Simulation summary

formula, space group, case, functional, result, measured
hexagonal LaLiO2, P63/mmc, -, WC, theoretical smallest direct gap 3.324 eV, -
rhombohedral CsAg2RhF6, R-3, +0.8% strain applied along the [11-20] axis, r²SCAN, E(ε) − E(0) 0.099 meV per atom; uniaxial tensile stress (negative in compression) 0.227 GPa, -
tetragonal Mg2Zn3O5, I-4m2, -, rigid-ion Morse (force field), K_0 138 GPa, -
monoclinic InGaV2O8, C2/m, -, r²SCAN, enthalpy of formation -2.31 eV per atom, -
SrS2, I4/mcm, -, r²SCAN, length of lattice vector a 6.127 angstrom; lattice parameter c 7.681 angstrom; density 3.495 g/cm^3; mean NN distance 2.441 angstrom, "a = 6.095, c = 7.616 Å (cell quoted from ICSD entry 642)"
trigonal Pd2AuIn2, P3m1, -, r²SCAN, electronic density of states near the Fermi level (within about 0.2 eV) 0.375 states/eV per atom; unscreened plasma energy averaged over polarisation directions 6.537 eV; unscreened plasma energy in the basal plane 7.188 eV; ω_p ∥ c 4.988 eV; orientationally averaged ρλ figure of merit 11.17 10⁻¹⁶ Ω m²; resistivity–mean free path product in the basal plane 9.560 10⁻¹⁶ Ω m², -
wurtzite SiGe, -, at a pressure of 4 GPa, MS0, theoretical band gap 0.94 eV, "Si0.5Ge0.5 (alloy, amorphous): optical gap 1.43 eV (film, hydrogenated a-Si,Ge:H, about 50 at.% Ge, magnetron sputtered, Tauc plot)"
HfNbP2, R3m, -, PBEsol, ρ(300 K) 37.9 μΩ-cm, -